Task: estimate the r2SCAN+rVV10 result for AlScCO (R-3m, #166).
Answer: magnetic moment 0.00 μB per atom

Task: estimate the r2SCAN+rVV10 result for a (110) slab of tin monophosphide (I4mm, #107).
Answer: work function 4.31 eV

Task: estimate the DFT code (PBEsol) result for SiO2: α-quartz with 1 B, 2 O and 1 H added, structure b1cd42.
Answer: energy from the start -13.66 eV

Task: estimate the r²SCAN result for PtNiSi (P-62m, #189).
Answer: formation energy -0.62 eV per atom

Q: What does r2SCAN+U give for FeCuBa2O5 (P4/mmm, #123)?
A: The density is 6.37 g/cm³ and the energy above competing phases is 17 meV/atom.

Task: estimate the r²SCAN result for Au2Pd2Mg3 (I4/mmm, #139).
Answer: magnetic moment 0.00 μB per atom

Task: estimate the r²SCAN result for Al6Th2Tb (P6/mmm, #191).
Answer: volume 23.1 Å³ per atom

Q: What does r²SCAN give for a (101) slab of SnRhCuS4 (Imma, #74)?
A: The surface energy is 0.57 J/m².

Q: What does r²SCAN give for γ-zinc phosphate (P2_1/c, #14)?
A: The computed band gap is 4.28 eV.

Task: estimate the B3LYP-D3(BJ) saddle energies with OrbMol vibrations in transition-state theory and a hole-coating simulation result for BDMAS (bis(dimethylamino)silane) at 100 °C.
Answer: log10 of the exposure that coats the hole, in Pa·s 5.42 and log10 of the slower surface's coated share -8.90

Task: estimate the r²SCAN result for Si8P5S2 (C2/m, #12).
Answer: magnetic moment 0.00 μB per atom

Q: What does our DFT code (r2SCAN) give for a MoS2–WS2 alloy (5% WS2) with niobium and oxygen doping levels of 10^20.6 and 10^16.3 cm⁻³, respectively, grown at 1100 °C (anion share 0, hydrogen pressure 10^−4 bar) and post-annealed at 675 °C (remark: hydrogen from H2 or its compound with the anion, whichever gives it the lower chemical potential)?
A: The log10 of the holes per cm³ is 20.60, the log10 of the solubility per cm³ is 20.29 and the supersaturation is 0.206 eV.

Q: What does GGA-PBE give for Pa3Si (Pm-3m, #221)?
A: The magnetic moment is 0.00 μB per atom.

Task: estimate the r2SCAN+D4 result for YGeBr2Cl3 (P2_1/m, #11).
Answer: magnetic moment 0.00 μB per atom

Q: What does vdW-DF3-opt2 give for strontium fluoroiodide (P4/nmm, #129)?
A: The volume is 26.1 Å³ per atom.

Q: What does drift-diffusion with the PBEsol/HSE06 barrier give for the high-k/metal gate stack of HfN over 2.2 nm HfO2 over 0.7 nm SiO2 with 3 C incorporated in the oxygen plane?
A: The threshold voltage is 0.233 V.

Task: estimate the VASP (PBEsol) result for GaP doped with magnesium to 5×10¹⁶ cm⁻³ and strained by +0.4%.
Answer: binding energy 44.9 meV, rms radius 2.54 nm and freeze-out temperature 143 K

Q: What does r2SCAN+rVV10 give for A15 HgTi3 (Pm-3n, #223)?
A: The volume is 17.1 Å³ per atom.
In the lab, it shows a volume of 17.44 Å³/atom (diffraction).

Q: What does our DFT code (PBEsol) give for Si: silicon with 2 B and 1 N added, and 2 Si removed, in charge state −1, structure c25d99?
A: The energy from the start is 0.02 eV.

Q: What does r2SCAN+rVV10 give for LaCBr (C2/m, #12)?
A: The volume is 25.2 Å³ per atom.

Q: What does r2SCAN, with faces that PET-OMat relaxed and DFT didn't give for PtU2C2 (I4/mmm, #139) (face: (0 0 1))?
A: The formation energy of a 5 nm particle, from slabs that a learned potential alone relaxed is -0.312 eV per atom.

Task: estimate the r²SCAN result for Mg4LaCa2Ge4 (Immm, #71).
Answer: formation energy -0.62 eV per atom

Q: What does r2SCAN+rVV10 give for a (001) slab of Zr11Te8 (P2/m, #10)?
A: The surface energy is 0.48 J/m².

Q: What does our DFT code (r2SCAN) give for CdTe:Na (N_Na = 10^17.75 cm⁻³, T_growth = 1000 °C, anion share = 1)?
A: The log10 of the holes per cm³ is 19.15, the log10 of the solubility per cm³ is 20.30 and the supersaturation is -0.677 eV.